Simulation summary

Compound	Space group	Case	Method	Remark	Result	experiment
ScIn2GaO6	R3	(0001)-plane biaxial strain: +2%, cell clamped out of plane	MACE-MPA-0 (machine-learned potential)	-	strain energy per atom 11.87 meV/atom; mean biaxial stress (tension positive) 7.548 GPa	-
Hf3WGe3Si5	P2	-	PET-OMAD-S (machine-learned potential)	-	min. optical phonon freq. at Γ (imag. as negative) 83.87 cm⁻¹	-
CoO	P42/mmc	-	HSE	-	calculated band gap Eg 0.00 eV	-
ordered Ba0.5Ca0.5TiO3	I4mm	using the BaSrTi2O6 cell parameters	GGA-PBE	-	electron effective mass m* 0.70 m0	-
HgTaSeS2	-	2D sheet	HSE06@PBE	-	calculated Eg^dir 2.556 eV	-
BN	F-43m	+3% biaxial strain in the (111) plane	GGA-PBEsol	-	V/N 6.2 Å³ per atom	unstrained BN (F-43m): volume = 5.91 Å³/atom (diffraction)
SnNCl	P3m1	-	PBE+D3	-	calculated Eg^dir 0.641 eV	-
alpha-rhombohedral boron	-	-	r²SCAN	-	unit-cell edge length a 4.900 angstrom; lattice parameter c 12.52 angstrom; ρ 2.483 g/cc; nearest-neighbor distance averaged over all atoms 1.720 angstrom; shortest B–neighbor distance in the first coordination shell 1.667 angstrom; d_max from B to its first coordination shell 2.014 angstrom	a = 4.908, c = 12.567 Å (α-rhombohedral); B (β-rhombohedral, R-3m): density = 2340 kg/m³
YGaN2	P4/mmm	at 3 GPa	GGA-PBE	-	unit-cell edge length a 3.302 angstrom; lattice parameter c 4.636 angstrom; ρ 6.130 g/cc; nearest-neighbor distance averaged over all atoms 2.318 angstrom; ⟨dNN⟩ (Ga site, 6-fold coordination) 2.329 angstrom	-
SnSi5C6	P3m1	-	HSE06@PBE	-	calculated Eg^dir 3.350 eV	-
HfSSe	P-3m1	P-3m1 order with 12% unlike pairs	MACE-MPA-0+D3(BJ) (machine-learned potential)	-	V/N 22.9 Å³ per atom	-
alpha-magnesium antimonide	-	-	GW (G₀W₀@PBE)	-	calculated Eg^dir 1.675 eV	-
Mg3SSeTe	P3m1	-	PET-OMat-S (machine-learned potential)	-	formation energy -1.14 eV atom⁻¹	-
NiWO4 (nickel tungstate)	P2/c	opposite spins on successive (100) layers	GGA-PBE	-	V/N 10.8 Å³ per atom	NiWO4 (P2/c): volume = 10.65 Å³/atom (diffraction)
Fe3Co3Zn2C2	P4mm	-	PET-OMat-S (machine-learned potential)	-	V/N 10.5 Å³ per atom	-
WNiCuAl	P4mm	-	EAM (force field)	doubtful: it relaxed to a cell whose proportions differ from the given one's by over 8%	bulk modulus B0 131 GPa	-